We ran GW (G₀W₀@r2SCAN) on MgCd7O8 [P3m1] and found that its calculated min. direct gap is 0.686 eV.
When RbO2Cl [Cmcm] ((001) plane strained biaxially by +1%) is calculated with HSE06, the calculated min. direct gap is 4.692 eV.
We ran DD-r2SCANH on Mg2CuAlSe4 [I-42m] ((100) plane strained biaxially by +3%) and found that its calculated min. direct gap is 3.145 eV.
When alpha-PtO2 [P63mc] ((0001) plane strained biaxially by +1%) is calculated with evGW@r2SCAN, the calculated min. direct gap is 3.651 eV.
We ran r2SCAN on Pb4GeS3Se2 [I4mm] and found that its calculated min. direct gap is 0.861 eV.
We ran HSE06 on BaCa2SeO6 [R-3] ((0001) plane strained biaxially by -1%) and found that its calculated min. direct gap is 5.046 eV, its strain-induced change in total energy is 2.208 meV/atom and its mean in-plane stress σ_∥ (positive = tensile) is -2.543 GPa.
When InGa2AlSb4 [P-42m] (+2% biaxial strain in the (001) plane, other dimensions held) is calculated with HSE06, the calculated min. direct gap is 0.445 eV, the strain-induced change in total energy is 8.495 meV/atom and the mean in-plane stress σ_∥ (positive = tensile) is 2.136 GPa.
We ran r2SCAN on Ba3Lu4O9 [R3] ((10-10) plane strained biaxially by -1.2%) and found that its calculated min. direct gap is 3.979 eV. As measured, unstrained Ba3Lu4O9 (R3) has a band gap of 5.64 eV (powder, diffuse reflectance).